First-principles data

| crystal | space group | functional | average volume per atom [A^3/atom] | experiment |
|---|---|---|---|---|
| TiMo11 | Cmmm | r²SCAN | 15.6 | - |
| Fr₅PaO₅ | C2/m | r²SCAN+rVV10 | 26.4 | - |
| Na₃PdGa₃O₈ | R3̄m | r²SCAN | 11.0 | - |
| MgCoRhGa | F-43m | r²SCAN | 13.4 | - |
| FrNbO₃ | P1̄ | r²SCAN | 19.9 | - |
| LaMnO₃ | C2/c | r²SCAN+U | 12.1 | LaMnO3 (Pnma): volume = 12.24 Å³/atom (298 K, diffraction) |
| TlCdVCl₆ | C2/c | r²SCAN+U+rVV10 | 27.8 | - |
| Ge₂S₃Br₂ | P1̄ | r²SCAN+rVV10 | 27.6 | - |
| HgCdSe₂ | R3m | r²SCAN+rVV10 | 28.7 | - |
| SrBi₂S₄ | Pnma | r²SCAN+rVV10 | 25.7 | - |
| Ba₄Zn₃Bi₈ | P4̄m2 | r²SCAN+rVV10 | 33.3 | - |
| Ba2Pt3AuSn4 | P-4m2 | r²SCAN | 24.7 | - |